Simulation summary

According to GGA-PBE, ordered W<sub>0.5</sub>Mo<sub>0.5</sub>O<sub>3</sub> (Amm2) (under uniaxial strain of +1.5% in the [010] direction) has an atomic volume of 15 A^3/atom.
At the PBE+U level, TlFeGaF6 (P42nm) shows an atomic volume of 15 A^3/atom.
According to PET-OMat-S (machine-learned potential), Ta2Nb4C3 (P-3m1) has an atomic volume of 14 A^3/atom.
According to PET-OMat-S (machine-learned potential), MoCr<sub>2</sub>O<sub>9</sub> (P4/mmm) has an atomic volume of 13 A^3/atom.
At the LDA level, GeSc<sub>2</sub>Te<sub>4</sub> (F222) shows an atomic volume of 27 A^3/atom.
According to PET-OMat-S (machine-learned potential), Ga<sub>4</sub>Na<sub>9</sub> (Cmcm) has an atomic volume of 27 A^3/atom.
When unstrained NiAl (Pm-3m) is measured, the volume is 11.96 Å³/atom (diffraction). According to GGA-PBEsol, beta-nickel monoaluminide (-0.8% isotropic strain within the (111) plane) has an atomic volume of 12 A^3/atom.
When unstrained Cu (Fm-3m) is measured, the volume is 11.81 Å³/atom (diffraction). At the r²SCAN level, Cu (Fm-3m) (+1.6% uniaxial strain along [110]) shows an atomic volume of 12 A^3/atom.
According to LDA, ordered Sn<sub>0.5</sub>Ge<sub>0.5</sub> (P6<sub>3</sub>/mmc) has an atomic volume of 23 A^3/atom.
At the GGA-PBE level, LaCoIn4 (Cmcm) shows an atomic volume of 23 A^3/atom.
At the GGA-PBE level, InZn<sub>2</sub>CuSe<sub>4</sub> (I-42m) shows an atomic volume of 24 A^3/atom.
Measurements on HfN (Fm-3m) find a volume of 11.53 Å³/atom (diffraction). At the GGA-PBE level, rock-salt HfN (Fm-3m) shows an atomic volume of 12 A^3/atom.